Simulation summary

SevenNet-0 (machine-learned potential) run on Ni2In3 [P-3m1], (11-20) surface, 8.7 Å film finished: surface energy γ = 0.64 J/m²
HSE06 run on ScPdIn5 intermetallic [P4/mmm] finished: DOS within ~0.4 eV of E_F = 0.334 states/eV per atom
PBEsol run on Ni3In [P63/mmc], (0001) surface, 6.2 Å film finished: net spin moment = 0.21 μB/atom
HSE06+D3(BJ) run on titanium selenide (Ti3Se2) [I4/mmm], two-dimensional crystal, 1 layer thick finished: DOS within ~0.2 eV of E_F = 0.274 states/eV per atom
r²SCAN run on Cu2CdGeTe4 [I-42m], platinum atom occupying a cadmium lattice site, substituted fraction x = 1/4 finished: substitutional energy = 1.11 eV
r2SCAN+rVV10 run on wolframite-type nickel molybdate, tellurium atom occupying a molybdenum lattice site, substituted fraction x = 1/4 (remark: not the ground state) finished: calculated max. energy gap near E_F = 1.268 eV, calculated energy separation between the highest filled and lowest empty states = 1.268 eV; vs lab value: undoped NiMoO4 (P2/c): band gap 1.7 eV (polycrystal, 295 K, optical reflectance edge)
PBEsol run on Mg4Hf4Cu3AgIn4 [P-43m] finished: atomic volume = 18.6 Å³/atom
LDA run on Ge6SSe4Te [P1], neutral copper at an interstitial site, 24-atom cell, chemical potentials of the pure elements (remark: doubtful: it includes the strain energy of another functional's geometry) finished: formation energy E_f = 1.22 eV
r²SCAN run on Mg3Y3IrZn2 intermetallic [P31m], neutral zinc vacancy, 27-atom supercell finished: DOS within ~0.4 eV of E_F = 0.836 states/eV per atom
HSE06 run on Ru2CoNiAl4 intermetallic [I4/mmm] finished: calculated energy band gap = 0.00 eV
PBEsol+DMFT run on titanium nitride [P-62m] finished: max. long-lived d moment (PM state) = 0.191 Bohr magnetons, max. d-shell μ_inst = 1.460 Bohr magnetons, quasiparticle mass enhancement factor m*/m_b = 1.198
r²SCAN run on Ag3Ga2AlSe6 [I-4], Hg substituting for Ga (site 2 of 3), 1 in 4 (remark: doubtful: the moment doesn't fit the electron count, so bands are partly filled on this k-mesh) finished: total magnetic moment per cell = 0.562 Bohr magnetons, maximum spin magnetic moment on a single atom = 0.053 Bohr magnetons
PBEsol run on TiNi4 intermetallic [I4/m] finished: K_0 = 214 GPa
r²SCAN run on TiW7 [Im-3m], Mg substituting for Ti, 1 in 4 finished: DOS within ~0.4 eV of E_F = 0.550 states/eV per atom
PBEsol run on LaRh2 intermetallic [P6_3/mmc], (10-10) surface plane, 4.6-Å-thick slab finished: electron work function = 2.75 eV
HSE06 run on tantalum niobium carbide (TaNbC) [P3m1] finished: DOS within ~0.4 eV of E_F = 0.224 states/eV per atom